TlGaPAs (R3m), (11-20) surface, 4.1 Å film
functional: HSE06
conduction band minimum below the vacuum level: 3.67 eV

NaSbSSe(11$\bar{2}$0) (R3m), 10.2 Å thick
functional: PBE
conduction band minimum below the vacuum level: 3.63 eV

copper indium telluride (P$\bar{4}$m2), free-standing 2D crystal, N = 3 layers
functional: r2SCAN+D3(BJ)
conduction band minimum below the vacuum level: 3.98 eV

Mo$_{4}$SeS$_{3}$Te$_{4}$, free-standing 2D crystal
functional: PBE+SOC
remark: doubtful
conduction band minimum below the vacuum level: 3.45 eV

ordered Sn$_{0.5}$Ge$_{0.5}$S (P2$_{1}$/m), free-standing 2D crystal, N = 2 layers
functional: rev-vdW-DF2
conduction band minimum below the vacuum level: 4.07 eV

InBP$_{2}$(11$\bar{2}$0) (R3m), 3.6 Å thick
functional: LDA
conduction band minimum below the vacuum level: 4.42 eV

NbSi$_{2}$C$_{3}$(11$\bar{2}$0) (P3m1), 6.3 Å thick
functional: LDA
conduction band minimum below the vacuum level: 4.27 eV

MgCdZnO$_{3}$(11$\bar{2}$0) (P3m1), 6.7 Å thick
functional: HSE06@PBE
conduction band minimum below the vacuum level: 4.13 eV

lithium thiogallate(11$\bar{2}$0) (P3m1), 11.4 Å thick
functional: PBE0@PBE
conduction band minimum below the vacuum level: 3.53 eV

SSb2SeTe, neutral V_Te center (6-fold site) in a sheet, 20-atom cell
functional: PBE
remark: doubtful
conduction band minimum below the vacuum level: 4.51 eV

BaTe, (110) film, about 10 Å thick
functional: WC
conduction band minimum below the vacuum level: 1.68 eV

Bi2Sb2SeS5, sheet
functional: r2SCAN+D3(BJ)
remark: doubtful
conduction band minimum below the vacuum level: 5.22 eV

CuGaSSe (Cc), (010) surface, 7.7 Å film
functional: LDA
conduction band minimum below the vacuum level: 4.19 eV

Hf$_{2}$ZrS$_{6}$ (C2/m), free-standing 2D crystal, 1L nanosheet
functional: PBE+rVV10L
conduction band minimum below the vacuum level: 5.23 eV

Ga$_{3}$As$_{2}$Sb(11$\bar{2}$0) (P3m1), 6.3 Å thick
functional: AM05
conduction band minimum below the vacuum level: 4.46 eV

gamma-indium monoselenide (R3m), free-standing 2D crystal, N = 2 layers
functional: PBE+D3(BJ)
conduction band minimum below the vacuum level: 4.59 eV
lab value: InSe (layered, R3m): electron affinity 4.45 eV (few layers)